DFT results

When the neutral V_{In} defect in Ba2OsInO6 (space group Fm-3m) (40-atom supercell) is calculated with HSE06 hybrid DFT (remark: not the ground state; doubtful), the theoretical widest band gap in the vicinity of the Fermi level is 1.453 eV, the theoretical energy gap between occupied and unoccupied states is 1.453 eV, the net spin magnetic moment per cell is 3 μ_B and the maximum spin magnetic moment on a single atom is 2.163 μ_B.
When a neutral C vacancy (next to 1 Mo and 3 Ti) in TiMo2SiC4 (space group P3m1) (32-atom cell) is calculated with r2SCAN+D3(BJ)-ATM (remark: doubtful: the cell, or its vacuum, may be too small for this result), the mean density of states in a window of roughly ±0.4 eV centred on EF is 0.260 states/eV per atom.
When a (110) slab of Y3Au2Zn (space group P4/mmm) (7.5 Å slab) is calculated with MGGAC, the electron work function is 3.57 eV.
When MnFe2PtNi2 (space group P4mm) is calculated with HISS (remark: not the ground state; doubtful: the cells may be in different spin or electronic states, so their differences needn't come from the stated change), the magnetic moment is 2.01 μB/atom.
When the neutral V_{Ti} defect in TiPd9Al2 (space group P4/mmm) (48-atom supercell) is calculated with HSE06 hybrid DFT, the mean density of states in a window of roughly ±0.4 eV centred on EF is 0.361 states/eV per atom.
When a (010) slab of In2MnTeO8 (space group Cmmm) (10.4 Å slab) is calculated with HISS, the maximum spin magnetic moment on a single atom is 2.936 μ_B.
We ran HSE06 hybrid DFT on the O_{C} defect (next to 2 Hf and 4 Zr) in HfZr6C2N5 (space group Imm2) (on 1 of 4 sublattice sites) (remark: doubtful: it includes the strain energy of another functional's geometry) and found that its substitutional energy is -2.76 eV.
When the Zr_{Lu} defect in LuCo3B2 (space group P6/mmm) (on 1 of 6 sublattice sites) is calculated with DFT (PBEsol), the substitutional energy is -0.35 eV.
We ran r2SCAN+SOC on the (110) surface of AuAgSb (space group F-43m) (4.5 Å film) (remark: doubtful) and found that its electron work function is 4.75 eV.
We ran HSE06 hybrid DFT on BaZnOS (space group Pca21) and found that its volume per atom is 21.5 Å3/atom. As measured, BaZnOS (Cmcm) has a volume of 19.47 Å³/atom (240 K, diffraction).
We ran SOGGA on a (010) slab of Y6RuRh5 (space group Cmmm) (14.3 Å slab) and found that its electron work function is 3.56 eV.
When a (110) slab of Cs2HgF6 (space group Fm-3m) (6.4 Å slab) is calculated with HSE06 hybrid DFT (remark: doubtful), the theoretical smallest direct gap is 0.659 eV.
When a neutral Sc vacancy (next to 2 C, 2 N and 2 O) in Sc4CNO2 (space group I4/mmm) (40-atom cell, from the pure elements) is calculated with DFT (PBEsol), the E_f is 5.66 eV.
When the (10-11) surface of In2Te3 (space group R-3c) (6.1 Å film) is calculated with PET-MAD-S 1.6 (machine-learned potential), the surface energy γ is 0.09 J m-2.
We ran DFT (PBEsol) on Cs2KLi3Se3O12 (space group Imm2) and found that its mean high-frequency relative permittivity is 2.382 and its n∞ (orientational average) is 1.544.
We ran r2SCAN meta-GGA on the (001) surface of Mg4VO5 (space group I4/m) (8.5 Å film) (remark: not the ground state) and found that its magnetic moment is 0.30 μB/atom.
We ran SevenNet-0 (machine-learned potential) on Ba2Bi2O2Te3 (space group C2/m) and found that its incompressibility is 26 GPa.
When a (110) slab of HfIrSn (space group F-43m) (4.5 Å slab) is calculated with optB88-vdW, the electron work function is 4.20 eV.
We ran DFT-LDA on the Si_{P} defect (site 3 of 3) in In3Al2P3Sb2 (space group Cm) (on 1 of 9 sublattice sites) (remark: doubtful: it includes the strain energy of another functional's geometry) and found that its substitutional energy is 1.51 eV.
When a (11-20) slab of MgZn3SSe3 (space group P3m1) (9.9 Å slab) is calculated with DFT (PBEsol), the surface energy γ is 0.37 J m-2.
We ran DFT-LDA on Li2Cd2Ag (space group P4/m) and found that its mean density of states in a window of roughly ±0.4 eV centred on EF is 0.311 states/eV per atom.
When a (100) slab of ScPd4Au3 (space group I4/mmm) (10.2 Å slab) is calculated with DFT (PBEsol), the theoretical band-gap energy is 0.00 eV.
We ran DFT (PBEsol) on the In_{Mg} defect in Mg2Sc2Au3Zn (space group P-4m2) (on 1 of 8 sublattice sites) and found that its mean density of states in a window of roughly ±0.4 eV centred on EF is 0.472 states/eV per atom.
When the (110) surface of RuPt3 (space group P4/mmm) (5.8 Å film) is calculated with HSE06 hybrid DFT (remark: doubtful), the mean density of states in a window of roughly ±0.2 eV centred on EF is 0.703 states/eV per atom.
We ran r2SCAN meta-GGA on a (110) slab of Mn2ZnGa (space group Fm-3m) (4.1 Å slab) and found that its mean nearest-neighbour distance is 2.654 Å, its film thickness measured between the outermost atomic centers is 2.574 Å and its shortest interatomic distance d_min is 2.654 Å.
When Zn2Sn2As3Sb (space group P1) is calculated with DFT (PBEsol), the theoretical band-gap energy is 0.00 eV.
We ran DFT (PBEsol) on the neutral Ga_{Fe} defect in Fe2NiGa (space group P4/mmm) (vs. pure elements, 32 atoms/cell) and found that its E_f is -0.23 eV.
We ran r2SCAN meta-GGA on Ti2MoRh9 (space group P4/mmm) and found that its mean density of states in a window of roughly ±0.4 eV centred on EF is 0.663 states/eV per atom.
When Mn2CrCGe (space group I4/mcm) is calculated with r2SCAN meta-GGA (remark: doubtful: it includes the strain energy of another functional's geometry), the E_form is 0.00 eV/atom.
When the Co_{C} defect (site 1 of 2) in graphite (C) (space group P63/mmc) (dopant: Co, 3.57%) is calculated with r2SCANh (remark: doubtful), the net spin magnetic moment per cell is 0.500 μ_B and the maximum spin magnetic moment on a single atom is 0.107 μ_B.
We ran r2SCAN+SOC on the neutral Zr_{Bi} defect in Sc2Zr2BiAs (space group I4mm) (30-atom supercell) and found that its mean density of states in a window of roughly ±0.4 eV centred on EF is 0.844 states/eV per atom.
When the (110) surface of zinc-blende AlAs (space group F-43m) (12.1 Å film) is calculated with DFT (PBEsol), the electron affinity χ is 4.45 eV. As measured, AlAs (F-43m) has an electron affinity of 3.5 eV (approximate value).